r²SCAN run on PbMgCdF₆ in P3̄1c finished: nearest-neighbour bond length d(Mg–F) = 1.99 Å, nearest-neighbour bond length d(Cd–F) = 2.23 Å, nearest-neighbour bond length d(Pb–F) = 2.48 Å
r²SCAN run on TiTaCrIr in F4̄3m finished: E_f = -0.49 eV per atom
r²SCAN run on Ce₆Mg₂₃C in Fm3̄m finished: atomic volume = 25.2 A^3/atom; vs experiment: volume = 25.59 Å³/atom (298 K, diffraction)
r²SCAN run on MoSi in P4/nmm finished: E_f = -0.37 eV per atom
r²SCAN run on CaTi₄S₈ in C2/m finished: calculated Eg = 0.00 eV
r2SCAN+rVV10 run on Y₆BiAs₂Te₃ in C2/m (remark: metallic, and in good metals electrons carry most of the heat) finished: Pugh ratio (K/G) = 1.61, speed of sound (longitudinal) = 4.47 km/s, speed of sound (transverse waves) = 2.60 km/s, vm = 2.89 km/s, ΘD = 284 K, minimum lattice contribution to the thermal conductivity = 0.59 W/(m·K)
r2SCAN+rVV10 run on NiHfTe₂ in Cmce finished: ε′(633 nm) = 6.2, imaginary part of the dielectric function at 633 nm = 13
r2SCAN+rVV10 shifted to the HSE06 gap run on Cu2InAlTe4 in I-42m finished: RI at 589 nm (polarization ⊥ c) = 3.44, nc(589 nm) = 3.53
r²SCAN run on Sr₂CuGe₂Si in Fmmm finished: L* value = 72, redness (a*) = -2, CIELAB b* = -2, colour coordinate C* (CIELAB) = 3
r2SCAN+SOC run on HgCd3Se4 in Pmn21 finished: valence-band spin-orbit splitting ΔSO = 0.32 eV, spin-orbit-induced spin splitting in the valence band = 0.00 meV, spin-splitting energy ΔE (CB) = 0.00 meV, spin-splitting coefficient α for conduction electrons = 0.14 eV Å
r²SCAN run on B2 TiTc finished: ħω_p = 7.77 eV, root-mean-square Fermi velocity = 6.58 ×10⁵ m/s, ρλ = 5.70 ×10⁻¹⁶ Ω m²
r2SCAN+rVV10 run on Tl₄Dy₃ScS₈ in R3̄m finished: atomic volume = 24.9 A^3/atom